Computed values

Q: What does rev-vdW-DF2 give for Y3Ga5O12 (Ia-3d)?
A: The bulk modulus B_0 is 163 GPa.
When it is measured, the bulk modulus is 175 GPa (garnet, single crystal, from measured elastic constants, Brillouin scattering).

Task: estimate the HSE06 result for Sn2Ta2O7 (Fd-3m).
Answer: E_f -2.2 eV per atom

Q: What does HSE06 with spin-orbit coupling give for Ba₂RbP₅O₁₅ (Pc) (geometry: r2SCAN)?
A: The theoretical bandgap is 7.1 eV.

Q: What does optB86b-vdW give for face-centered cubic aluminum?
A: The unit cell dimension a is 4.034 Å.
Measurements on Al (Fm-3m) find a = 4.05 Å.

Q: What does GGA-PBEsol give for HgGdCsSe₃ (Cmcm)?
A: The V/N is 31 Å³ per atom.
When it is measured, the volume is 31.44 Å³/atom (153 K, diffraction).

Q: What does rVV10, under hydrostatic pressure give for huebnerite manganese tungstate?
A: The bulk modulus B_0 is 128 GPa.
In experiments on it, the bulk modulus is 131 GPa (single crystal, high-pressure single-crystal diffraction of Macavei and Schulz).

Task: estimate the LAK result for KAsSe₂ (Cc) (structure from r2SCAN with the rVV10 vdW correction).
Answer: theoretical minimum vertical gap between the valence and conduction bands 1.98 eV

Q: What does HSE06 give for B2 AgLa?
A: The E_f is -0.3 eV per atom.

Q: What does r²SCAN give for CeNaP₂Se₆ (P2₁/c)?
A: The V/N is 26 Å³ per atom.
Experimentally, it has a volume of 25.52 Å³/atom (293 K, diffraction).

Q: What does mTASK give for tantalum nickel sulfide (Ta₂NiS₅) (Cmcm) (structure from r2SCAN with the rVV10 vdW correction)?
A: The theoretical minimum vertical gap between the valence and conduction bands is 0.14 eV.
In the lab, it shows a band gap of 0.27 eV (orthorhombic layered Cmcm, single crystal, infrared spectroscopy).

Task: estimate the HSE06+D3 result for magnesium bromide (MgBr₂) (P3̄m1).
Answer: theoretical bandgap 5.6 eV
In the lab, MgBr2 (P-3m1) shows a band gap of 8.2 eV.

Q: What does LDA give for spinel tin nitride?
A: The bulk modulus B_0 is 189 GPa.
Experimentally, it has a bulk modulus of 149 GPa (γ, spinel, equation of state).